When In3GaV4O16 in C2, no. 5 is calculated with PBEsol, the hole mass (harmonic mean over directions) is 1.176 m_e.

When In2AlGa5P6As2 in Pm is calculated with r2SCAN, the formation energy is -0.46 eV per atom.

When CsSrH3 in Pm-3m, no. 221 (uniaxial [001] strain of -1%) is calculated with r2SCAN, the volume is 22.8 Å³ per atom.

We ran HSEsol on L21 Ni2CuSn (+1.5% shear, axes [110] and [001]) and found that its calculated band gap is 0.00 eV.

When Pb3H4Br2 in P-3m1, no. 164 is calculated with CAM-B3LYP, the calculated smallest direct gap is 5.175 eV.

Measurements on La2CuO4 (Cmce) find a = 5.352, b = 13.157, c = 5.4 Å (diffraction, on the paper's own axes). Measurements on unstrained La2CuO4 (Cmce) find a density of 7.03 g/cm³ (single crystal, annealed in N2). When low-temperature orthorhombic La2CuO4 ((001) biaxial strain, ε = -1.5%) is calculated with r2SCAN, the lattice constant a is 5.232 Å, the lattice constant b is 12.93 Å, the lattice constant c is 5.574 Å, the density is 7.143 g/cm³, the mean distance to the nearest neighbour is 2.141 Å and the shortest distance from La to its first shell of neighbours is 2.309 Å.

When Li4UO5 in I4/m, no. 87 ((001) biaxial strain, ε = +0.75%) is calculated with PBEsol, the static dielectric constant is 16.6.

When CoSnNi6 in P4/mmm, no. 123 is calculated with rSCAN, the net magnetic moment is 0.57 μB per atom.

We ran r2SCAN on ZrCuF6 in Fm-3m (on the lattice of ZrAuF6) and found that its spin polarisation near the Fermi level is -100 % and its largest spin moment on one atom is 0.809 μB.

When BaPbScTiO6 in F-43m, no. 216 is calculated with r2SCAN, the formation energy is -2.81 eV per atom.

We ran PBEsol on CoCu7 in P-6m2, no. 187 and found that its density of states within about 0.2 eV of the Fermi level is 0.725 states/eV per atom, its spin polarisation near the Fermi level is -47.88 % and its largest spin moment on one atom is 1.097 μB.

We ran WC on HgZnSSe in P63mc, no. 186 (remark: doubtful: the gap is so narrow that the bands may be crossed or inverted) and found that its calculated band gap is 0.11 eV.

When WNb2Pt in Amm2 (on the lattice of WMo2Pt) is calculated with BEEF-vdW (remark: doubtful: a control may not isolate what it is meant to, or may not be quite as described), the density of states within about 0.2 eV of the Fermi level is 0.917 states/eV per atom.

When K2BaPtO4 in I-4m2, no. 119 is calculated with r²SCAN+rVV10 (remark: doubtful: a missing or small moment may come from starting with too little spin, or none), the density of states within about 0.2 eV of the Fermi level is 1.386 states/eV per atom.

When MgZrO3 in P4mm is calculated with MS2, the volume is 14.1 Å³ per atom.

When CsAuSe2 in P4/mbm, no. 127 (at 1 GPa) is calculated with AK13, the mean electron effective mass is 0.83 electron masses.

When a sheet of As4S3Te3 (-1.5% biaxial strain in its plane) is calculated with PBEsol (remark: doubtful), the electron affinity is 5.01 eV.

We ran PBEsol on BaCu6As2 in P4/mmm, no. 123 and found that its density of states within about 0.2 eV of the Fermi level is 0.318 states/eV per atom.

We ran DD-r²SCANH on Rb2TeO2F4 in I4/m, no. 87 (-2.25% strain along the [100] axis, no transverse cell relaxation) and found that its calculated smallest direct gap is 8.695 eV and its median energy of the optical transitions is 19.07 eV.

We ran optB86b-vdW on PdCo2PtGe2 in Amm2, no. 38 and found that its net magnetic moment is 0.00 μB per atom.

When Mg3PdAu5Zn3 in Imm2 (+0.5% uniaxial strain along [100]) is calculated with HSE06, the calculated band gap is 0.00 eV.

We ran r2SCAN on FeMnPt3Ni in P4mm, no. 99 (at 2 GPa) (remark: not the ground state) and found that its density of states within about 0.2 eV of the Fermi level is 0.830 states/eV per atom, its spin polarisation near the Fermi level is -56.45 % and its largest spin moment on one atom is 3.877 μB.

When Ba8LaYS10 in P4 is calculated with PBEsol, the density of states within about 0.4 eV of the Fermi level is 0.253 states/eV per atom.

When CaGeSeO6 in P312, no. 149 is calculated with r2SCAN, the mean electron effective mass is 0.58 electron masses.

When Ti3CrC4 in Cmmm, no. 65 is calculated with MACE-MPA-0 (machine-learned potential), the formation energy is -0.67 eV per atom.

We ran PBEsol+DMFT on Fe6PtNi in Fm-3m and found that its largest lasting moment of a d shell in the paramagnet is 1.774 μB, its largest instantaneous moment of a d shell is 2.384 μB and its mass enhancement of the quasiparticles is 4.063.

We ran LAK on WO3 in P-421m, no. 113 (remark: doubtful) and found that its hole mass (harmonic mean over directions) is 1.661 m_e.

When pyrite-type PbO2 in Pa-3 (+4.5% uniaxial strain along [001], other dimensions held) is calculated with PBEsol, the energy relative to the unstrained cell is 15.98 meV/atom and the uniaxial stress, positive in tension is 8.565 GPa.

We ran PBEsol on NiIr2Cu21 in P2/m, no. 10 and found that its formation energy is 0.05 eV per atom.

We ran SevenNet-l3i5 (machine-learned potential) on CaAsF in Cmcm, no. 63 (remark: doubtful: it relaxed to a cell whose proportions differ from the given one's by over 8%) and found that its lowest optical phonon at the zone centre (negative if imaginary) is 60.85 cm⁻¹.

When Ga5Al2Sb7 in I-4m2, no. 119 (uniaxial [001] strain of -1.2%) is calculated with r2SCAN, the mean electron effective mass is 0.05 electron masses.

We ran HSE06 on CoCr2Se4 in C2/m, no. 12 ((001) biaxial strain, ε = +3%) and found that its net magnetic moment is 1.00 μB per atom.